Computed values

In2GaAlS6 [R3] by PBE0@PBE => calculated smallest direct gap 2.369 eV
Al2RuFeO6 [R3, #146] by r2SCAN (remark: doubtful: the average over energy may be far from the value at the Fermi level itself, and can even change the other way) => density of states within about 0.2 eV of the Fermi level 0.572 states/eV per atom, spin polarisation near the Fermi level 55.46 %
Cu2In2S3Se [C2, #5] by PBE (remark: without LO-TO splitting) => highest zone-center phonon frequency 292 cm-1
ThNi2P2 [P4/nmm, #129], biaxially strained by +1.5% in the (100) plane by r2SCAN => lattice constant c 9.091 Å, density 8.911 g/cm³, mean distance to the nearest neighbour 2.445 Å, shortest distance from P to its first shell of neighbours 2.269 Å, longest distance from P to its first shell of neighbours 2.386 Å, strain normal to the (100) plane -1.487 %; vs measured: unstrained ThNi2P2 (P4/nmm): a = 4.085, c = 9.08 Å (Guinier X-ray powder diffraction)
RbF (rubidium fluoride), isolated sheet by HSE06@PBE => ionization energy 7.3 eV
CsRbMg2I6 [P-6m2, #187] by PBE => density 3.977 g/cm³, mean distance to the nearest neighbour 3.187 Å, lattice constant a 8.348 Å, lattice constant c 7.115 Å, mean distance from the I site to its 2 nearest neighbours 2.940 Å
Au5Ag2 [R-3m, #166], biaxially strained by -0.75% in the (0001) plane by PBE => density of states within about 0.2 eV of the Fermi level 0.281 states/eV per atom, energy relative to the unstrained cell 1.336 meV/atom, mean in-plane stress, positive in tension -1.621 GPa
Hf2ZrTiS8 [P-42m], at 10 GPa by LDA => change in volume -7.269 %